- Ta₂O₅ (tantalum pentoxide) (Pmmn, no. 59): DFT (LDA) theoretical minimum direct band gap 2.885 eV [experiment: Ta2O5 (Amm2): band gap = 4.0 eV (powder, diffuse reflectance)]
- HfTiTaN3 (P-3m1), P-3m1 order with 33% unlike pairs: DFT (LDA) B_0 325 GPa
- HfZr5N6 (C2/m): DFT-PBE volume per atom 12 Å³/atom
- Sn₂Pb₅S₅Se₂ (R3m, no. 160), +1.5% biaxial strain in the (10-10) plane: DFT (LDA) volume per atom 25 Å³/atom